formula  space group  system  expt.  functional  result
Rb3ScV2O8  P-3m1  -  -  r2SCAN  calculated bandgap 3.54 eV
cotunnite hafnium(IV) oxide  #62  -  HfO2 (P21/c): volume = 11.53 Å³/atom (diffraction)  r2SCAN  cell volume per atom 9.9 Å3/atom
Ca1 Ga1 Ge1  #194  -  -  PBEsol  resistivity ρ at 300 K 61.5 μΩ cm
Ni4Be3Si  R-3m  -  -  G0W0@r2SCAN  G0W0 electron lifetime at 2 eV 5.6 fs; G0W0 electron inelastic mean free path at 2 eV 6.3 nm; G0W0 electron inelastic mean free path at 5 eV 1.98 nm; hot-hole lifetime at 2 eV (G0W0) 4.8 fs; inelastic scattering length of holes at 2 eV in the G0W0 approximation 0.8 nm
Hg1 Rb2 Se4 Sn1  #121  -  -  strained cells' levels (r2SCAN, without spin-orbit coupling)  deformation potential constant E1 for electrons 1.6 eV
Sr2CuGeSi2  Fmmm  -  -  PBEsol  resistivity ρ at 300 K 58.4 μΩ cm
Al1 C1 Zr3  #63  -  -  r2SCAN  shear modulus μ 94 GPa; Young's modulus (Y) 228 GPa
O5 Sc2 Ti1  #36  temperature: 300, mass of: Ti, mass: 16.0  -  Boltzmann equation in the hybrid HSE06, with Ti's mass set to 16  HSE06 Boltzmann-transport mean phonon thermal conductivity at 300 K with mass substitution on one element 9.78 W/mK; κL along the highest-κL direction with one element's mass modified (BTE, HSE06, 300 K) 10.58 W/mK; phonon thermal conductivity κph in the lowest-κ direction at 300 K, from the Boltzmann equation with the HSE06 hybrid functional and a modified mass for one element 8.20 W/mK; κph along the most conductive direction divided by κph along the least conductive at 300 K (Peierls–Boltzmann equation, HSE06, one element's mass artificially changed) 1.29; average κL without isotope scattering at 300 K (HSE06 BTE, one element's mass modified) 9.78 W/mK; mean relative phonon linewidth at 300 K (BTE, HSE06, one element's mass changed) 2.11 %
orthorhombic La2CoO4  -  (131) facet  -  r2SCAN  surface energy per unit area 1.04 J m-2
Ba1 Cu2 O2  #141  -  -  r2SCAN+U  shear modulus μ 23 GPa; Young's modulus (Y) 63 GPa
Nb3Fe20B6  Fm-3m  -  -  r2SCAN  compression modulus 207 GPa
Mg1 P1 Sb1 Si1  #24  -  -  a fit to the RPA's screening (on r2SCAN's bands)  inverse screening radius 1.16 Å⁻¹
La2 O5 Sr2  #12  -  -  HSE06  calculated smallest direct gap 4.97 eV
N6 Ti1 Y8  #148  -  -  r2SCAN  cell volume per atom 17.6 Å3/atom
Al1 Ni2 Y2  #71  (011) facet, spin polarization neglected  -  r2SCAN  surface energy per unit area 1.33 J m-2
B1 Cu1 S1 Se1  #24  gap: own, wavelength: 1550, height: 310  -  r2SCAN, with independent particles  largest principal refractive index at 1550 nm 3.00